TiRuO3 (#161) (-1% strain applied along the [0001] axis) was studied in r²SCAN, where its lattice parameter a equals 4.905 angstrom, its c equals 14.79 angstrom, its mass per unit volume equals 6.366 g cm⁻³, its ⟨d_NN⟩ equals 1.960 angstrom, its shortest Ti–neighbor distance in the first coordination shell equals 1.937 angstrom and its longest Ti bond length in the first coordination shell equals 2.107 angstrom.
Experiment gives LiAlGe (F-43m) a = 5.977 Å (MgAgAs type). Within GGA-PBEsol, LiAlGe (F-43m) is found to have a lattice parameter a of 5.983 angstrom, a mass per unit volume of 3.305 g cm⁻³ and a ⟨d_NN⟩ of 2.591 angstrom.
NaMn3Fe2O8 (#160) (at 3 GPa) was studied in GGA-PBEsol, where its lattice parameter a equals 5.794 angstrom, its c equals 14.14 angstrom, its mass per unit volume equals 5.179 g cm⁻³, its ⟨d_NN⟩ equals 1.914 angstrom and its mean bond length between the Na site and its 4 nearest neighbours equals 2.048 angstrom.
Measurements on S (Fddd) at ambient pressure find a density of 2.05 g/cm³ (298 K, average of listed range). S (#152) (at 1.5 GPa) was studied in PBE+D3(BJ), where its lattice parameter a equals 4.058 angstrom, its c equals 4.447 angstrom, its mass per unit volume equals 2.519 g cm⁻³, its ⟨d_NN⟩ equals 2.092 angstrom and its mean bond length between the S site and its 6 nearest neighbours equals 2.854 angstrom.
Experiment gives GeO2 (α) a density of 6.239 g/cm³. Within GGA-PBE, GeO2 (#9) is found to have a lattice parameter a of 5.200 angstrom, a unit-cell parameter b of 9.040 angstrom, a c of 8.648 angstrom, a mass per unit volume of 3.420 g cm⁻³, a ⟨d_NN⟩ of 1.775 angstrom and a lattice angle β of the conventional cell of 91.31 deg.
Within GGA-PBEsol, Nb2NAsO (#10) (at 6 GPa) is found to have a lattice parameter a of 5.183 angstrom, a unit-cell parameter b of 2.854 angstrom, a c of 6.340 angstrom, a mass per unit volume of 5.596 g cm⁻³, a ⟨d_NN⟩ of 2.157 angstrom and a shortest N–neighbor distance in the first coordination shell of 2.027 angstrom.
ordered NiGe0.5Si0.5 (#26) was studied in GGA-PBEsol, where its lattice parameter a equals 3.387 angstrom, its unit-cell parameter b equals 5.640 angstrom, its c equals 5.223 angstrom, its mass per unit volume equals 7.258 g cm⁻³, its ⟨d_NN⟩ equals 2.292 angstrom and its shortest Ge–neighbor distance in the first coordination shell equals 2.316 angstrom.
Within GGA-PBEsol, InGaPAs (#156) (+2.25% strain applied along the [0001] axis) is found to have a lattice parameter a of 4.051 angstrom, a c of 6.855 angstrom, a mass per unit volume of 4.951 g cm⁻³, a ⟨d_NN⟩ of 2.447 angstrom, a shortest P–neighbor distance in the first coordination shell of 2.389 angstrom and a longest P bond length in the first coordination shell of 2.525 angstrom.
Within GGA-PBEsol, WTi3C4 (R-3m) (+2% biaxial strain in the (0001) plane) is found to have a lattice parameter a of 3.100 angstrom, a c of 29.55 angstrom, a mass per unit volume of 7.604 g cm⁻³, a ⟨d_NN⟩ of 2.168 angstrom, a shortest C–neighbor distance in the first coordination shell of 2.163 angstrom and a longest C bond length in the first coordination shell of 2.182 angstrom.
GeMn4O7 (#173) was studied in PBE+U, where its lattice parameter a equals 8.183 angstrom and its c equals 5.017 angstrom.
ordered CuCl0.75Br0.25 (#156) (-1.2% strain applied along the [1-100] axis) was studied in GGA-PBEsol, where its lattice parameter a equals 3.742 angstrom, its c equals 12.56 angstrom, its mass per unit volume equals 4.757 g cm⁻³, its ⟨d_NN⟩ equals 2.290 angstrom, its shortest Cu–neighbor distance in the first coordination shell equals 2.241 angstrom and its longest Cu bond length in the first coordination shell equals 2.411 angstrom.
Within r²SCAN, TiNbSi4 (#51) (under biaxial strain of -1.5% in the (001) plane) is found to have a lattice parameter a of 3.520 angstrom, a unit-cell parameter b of 3.478 angstrom, a c of 13.98 angstrom, a mass per unit volume of 4.912 g cm⁻³, a ⟨d_NN⟩ of 2.473 angstrom and a shortest Si–neighbor distance in the first coordination shell of 2.365 angstrom.
AlVGe2 (R3m) was studied in GGA-PBEsol, where its lattice parameter a equals 3.986 angstrom, its c equals 15.76 angstrom, its mass per unit volume equals 5.128 g cm⁻³, its ⟨d_NN⟩ equals 2.492 angstrom, its shortest V–neighbor distance in the first coordination shell equals 2.487 angstrom and its longest V bond length in the first coordination shell equals 2.762 angstrom.
Experimentally, Hf5CuSn3 (P63/mcm) at ambient pressure has a = 8.51 Å (X-ray powder diffraction). Hf5CuSn3 (P63/mcm) (at 4 GPa) was studied in GGA-PBEsol, where its lattice parameter a equals 8.406 angstrom, its c equals 5.690 angstrom, its mass per unit volume equals 12.51 g cm⁻³, its ⟨d_NN⟩ equals 2.760 angstrom, its shortest Hf–neighbor distance in the first coordination shell equals 2.631 angstrom and its longest Hf bond length in the first coordination shell equals 3.028 angstrom.
Within GGA-PBEsol, Ga5AlN6 (P3m1) (-1% biaxial strain in the (0001) plane) is found to have a lattice parameter a of 3.139 angstrom, a c of 15.55 angstrom, a mass per unit volume of 5.754 g cm⁻³, a ⟨d_NN⟩ of 1.921 angstrom, a shortest Al–neighbor distance in the first coordination shell of 1.893 angstrom and a longest Al bond length in the first coordination shell of 1.905 angstrom.
When AgCrO2 (R-3m) is measured, the density is 6850 kg/m³, or 6.85 g/cm³. AgCrO2 (#12) was studied in GGA-PBEsol, where its lattice parameter a equals 4.983 angstrom, its unit-cell parameter b equals 2.965 angstrom, its c equals 6.431 angstrom, its mass per unit volume equals 6.914 g cm⁻³, its ⟨d_NN⟩ equals 2.003 angstrom and its lattice angle β of the conventional cell equals 104.1 deg.